Computed values

| compound | symmetry | theory | calculated band gap [eV] | experiment |
|---|---|---|---|---|
| CaRh2B2 | Fddd | r²SCAN | 0.00 | - |
| yellow InCl | - | HSE06 | 2.61 | - |
| SrMg2As2 | P-3m1, No. 164 | HSE06 | 1.95 | - |
| β-Ca3N2 | - | r²SCAN | 1.22 | Ca3N2 (α, anti-bixbyite, Ia-3): band gap 1.55 eV |
| Ti2Au2C | R-3m | r²SCAN | 0.00 | - |
| CsTi2OTe2 | P4/mmm | PBEsol | 0.00 | - |
| Hf3Au4Sn4 | Cm | HSE06 | 0.44 | - |
| Li4CaCr3O12 | I-42d, No. 122 | r²SCAN | 2.37 | - |
| Sr4La5In5Ta2O24 | P1 | DD-r2SCANH with spin-orbit coupling | 5.40 | - |
| CaFeHfSb2(PO4)6 | R3, No. 146 | r2SCAN+U | 1.50 | - |
| Y2RuPd | P4/mmm, No. 123 | HSE06 | 0.00 | - |
| HgIn4Te7 | C2, No. 5 | HSE06 | 1.24 | - |
| Cs8K4La4H3F21 | P-1, No. 2 | HSE06 | 4.33 | - |
| NaGaO2 | Pna2_1, No. 33 | HSE06 | 4.66 | - |
| hexagonal YInO3 | P6_3cm, No. 185 | HSE06 | 3.57 | band gap 3.8 eV (powder, diffuse reflectance edge) |
| Cd4Al6O13 | I-43m, No. 217 | HSE06 | 3.89 | - |
| TiVO4 | P4_2/m, No. 84 | r²SCAN | 0.00 | - |
| SrCu2O4 | I4_1/amd, No. 141 | HSE06 | 2.78 | - |
| CaTi2O5 | Pmmn | HSE06 | 4.83 | - |
| BaLaSiO3N | P2_12_12_1, No. 19 | HSE06 | 4.30 | - |
| Sc3Ti4MoN8 | R-3m, No. 166 | r²SCAN | 0.00 | - |
| CsTaO3 | Pbcm, No. 57 | HSE06 | 5.77 | - |
| TiNb2C3 | Immm | r²SCAN | 0.00 | - |
| ThGeO4 | I4_1/amd, No. 141 | HSE06 | 5.82 | - |